Calculated properties

Pb2Nb2O7 (C2/m) / DFT-HSE06 / volume 18 Å³ per atom
HfRuBr6 (P-31m) / r2SCAN+rVV10 / volume 28 Å³ per atom
Sr3Al (P4/mmm) / DFT-r2SCAN / volume 43 Å³ per atom
WVSi3C5 (P3m1) / DFT-r2SCAN / volume 11 Å³ per atom
CrMoN2 (P4/mmm), at 3 GPa / DFT-PBEsol / volume 9 Å³ per atom
LiSeAsTe (Cm) / DFT-PBEsol / volume 23 Å³ per atom
In2S (C2/m) / DFT-r2SCAN / volume 26 Å³ per atom
C9H5N (P-1), at 0.5 GPa / r2SCAN+D3(BJ) / volume 10 Å³ per atom [expt.: C9H5N (P-1) at ambient pressure: volume 11.57 Å³/atom (173 K, diffraction)]
LaAu6Si2 (P4/mmm) / r2SCAN+rVV10 / volume 18 Å³ per atom
Hf2CrPt (P4/mmm) / DFT-PBEsol / volume 17 Å³ per atom
CdInGaGeN4 (I-4), -1% uniaxial strain along [100] / DFT-r2SCAN / volume 13 Å³ per atom
Pb2ScBiO6 (R-3) / DFT-HSE06 / volume 14 Å³ per atom
C6H4F4Cl2N2 (P-1) / rVV10 / volume 13 Å³ per atom
C3H12InN (R3m) / rev-vdW-DF2 / volume 11 Å³ per atom
In2BAl5N8 (Cm) / DFT-PBEsol / volume 11 Å³ per atom
Zr2TaNi4Si4 (Imm2) / DFT-r2SCAN / volume 14 Å³ per atom